Computed values

* orthorhombic In$_{3}$GaAlSb$_{5}$ in Imm2, no. 44: r2SCAN meta-GGA softest optical mode frequency at q = 0 (negative if unstable) 36.98 cm⁻¹, directionally averaged lattice thermal conductivity κ$_{L}$ at room temperature 11.16 W/mK, mean κ$_{lat}$ of the monoisotopic crystal at room temperature 11.24 W/mK
* trigonal GaBAs$_{2}$ in P3m1, no. 156, +2.4% equibiaxial strain in (0001): TM mean atomic volume 18.4 Å³ per atom
* triclinic InBiTa$_{2}$O$_{8}$ in P$\bar{1}$, no. 2, -1.6% equibiaxial strain in (001): HSE06 hybrid DFT mean atomic volume 12.5 Å³ per atom
* triclinic Se$_{5}$S$_{3}$ in P1, no. 1, P = 2 GPa: HSE06+D3 mean atomic volume 25.4 Å³ per atom
* HfTi2SiO8 in Imm2, on the lattice of HfTi2GeO8: HSE06 hybrid DFT mean NN distance 1.882 Å, ⟨d$_{NN}$⟩ (Si site, 6-fold coordination) 1.844 Å
* trigonal ordered In$_{0.5}$Ga$_{0.5}$P in P3m1, no. 156, uniaxially strained by -2.25% along [1$\bar{1}$00]: EV93 calculated E$_{g}$ (direct) 1.093 eV [expt.: unstrained In0.5Ga0.5P (alloy, F-43m): band gap = 1.9 eV (295 K)]
* monoclinic Sn$_{2}$O$_{3}$ (ditin trioxide) in C2/m, no. 12, -2% equibiaxial strain in (001): rVV10 strain energy per atom 4.873 meV per atom, average in-plane stress (tensile positive) -2.518 GPa
* tetragonal BaSnN$_{2}$ in I$\bar{4}$2d, no. 122: DFT (PBEsol) mean atomic volume 18.1 Å³ per atom